DFT results

rhombohedral IrVCl₆ [R3̄] by r2SCAN+U => atomic volume 20.6 Å^3/atom
rhombohedral Cs₂LiCoCl₆ [R3̄m] by r2SCAN+rVV10 => atomic volume 24.8 Å^3/atom
monoclinic Ti₂Ta₃HgF₂ [Cm] by r2SCAN+rVV10 => atomic volume 15.8 Å^3/atom
rhombohedral PbSe [R3̄c] by r2SCAN+rVV10 => atomic volume 30.5 Å^3/atom; vs experiment: PbSe (Fm-3m): volume 28.45 Å³/atom (120 K, diffraction)
rhombohedral CdTi(BO₃)₂ [R3̄c] by r²SCAN => atomic volume 10.2 Å^3/atom
orthorhombic CaBe(CO₃)₂ [C222₁] by HSE06 => atomic volume 13.7 Å^3/atom
tetragonal MoPt₂Al₇ [P4mm] by r²SCAN => atomic volume 16.3 Å^3/atom
tetragonal Ba₂AmZrO₆ [P4/mmm] by r²SCAN => atomic volume 15.9 Å^3/atom